Sn2AuPtSr, (100) slab, about 9 Å thick (on the ordered crystal's own axes), with Pb for the outermost Sn
functional: DFT-HSE06
theoretical bandgap energy: 0.0 eV

InAl3P4 in Cm, (010) surface, 9.8 Å film
functional: DFT (LDA)
theoretical bandgap energy: 1.7 eV

cubic AlV4Se8(001) surface in No. 216, 5.0 Å film
functional: PBEsol+DMFT
theoretical bandgap energy: 0.0 eV

monoclinic CuBaSbSe3(010) surface in No. 11, 4.1 Å film
functional: DFT-HSE06
theoretical bandgap energy: 2.3 eV

monoclinic strontium yttrium tantalate in No. 14
functional: r2SCAN+D3(BJ)-ATM
theoretical bandgap energy: 4.4 eV
measured: band gap 4.7 eV (powder, diffuse reflectance)

monoclinic Bi3TeSe3(010) surface in No. 11, 10.1 Å film
functional: r2SCAN+SOC
theoretical bandgap energy: 0.0 eV

MgZrTiO5 in C2/m, (001) surface, 10.2 Å film
functional: DFT-r2SCAN
theoretical bandgap energy: 2.4 eV

rhombohedral AlAuSr2(11-20) surface in No. 160, 9.0 Å film
functional: DFT-HSE06
theoretical bandgap energy: 0.0 eV

Ca6AuSb2 in P-62m
functional: DFT-HSE06
theoretical bandgap energy: 0.0 eV

orthorhombic zinc metatitanate(010) surface in No. 36, 6.8 Å film
functional: DFT-PBEsol
theoretical bandgap energy: 2.3 eV
measured: bulk ZnTiO3 (R-3): band gap 3.1 eV

orthorhombic Pd3Pt4(100) surface in No. 71, 5.5 Å film
functional: DFT-HSE06
theoretical bandgap energy: 0.0 eV

triclinic GaSe2 in No. 2, 2D sheet, 2 layers
functional: DFT (LDA)
theoretical bandgap energy: 0.4 eV

ω-titanium(10-11) surface, 20.5 Å film
functional: r2SCAN+rVV10
theoretical bandgap energy: 0.0 eV
measured: bulk Ti (P63/mmc): band gap 0 eV (a metal, no gap)

orthorhombic RhSc3(110) surface in No. 62, 7.8 Å film
functional: DFT-PBEsol
theoretical bandgap energy: 0.0 eV
measured: bulk RhSc3 (phase not stated): band gap 0 eV (a metal, no gap)

orthorhombic Mo4W2Nb(110) surface in No. 69, 6.4 Å film
functional: DFT-HSE06
theoretical bandgap energy: 0.0 eV

orthorhombic Zr3GeO(100) surface in No. 63, 5.3 Å film
functional: EV93
theoretical bandgap energy: 0.0 eV

hexagonal Sn2Ga3NiY3(10-10) surface in No. 189, 18.7 Å film
functional: HSE03
theoretical bandgap energy: 0.0 eV

cubic RhRuZrMg(110) surface in No. 216, 6.7 Å film
functional: HSE03
theoretical bandgap energy: 0.0 eV

tetragonal SnCaS2(001) surface in No. 129, 11.4 Å film
functional: DFT-HSE06
theoretical bandgap energy: 1.4 eV

CsTiSeS2 in P-1, (100) surface, 5.4 Å film
functional: DFT-r2SCAN
theoretical bandgap energy: 1.4 eV

Pd2Ge in I4/mmm, (101) surface, 13.3 Å film
functional: MGGAC
theoretical bandgap energy: 0.0 eV

rhombohedral Pb3Mg2S3Se2(11-20) surface in No. 166, 8.0 Å film
functional: DFT-HSE06
theoretical bandgap energy: 2.6 eV

monoclinic barium acetylide(010) surface in No. 15, 7.1 Å film
functional: DFT-r2SCAN
remark: doubtful: the cells may differ in a second way, such as a distortion that only some of them made, so their differences needn't come from the stated change
theoretical bandgap energy: 2.3 eV

tetragonal Ni2PtTi2(100) surface in No. 127, 6.7 Å film
functional: HISS
theoretical bandgap energy: 0.0 eV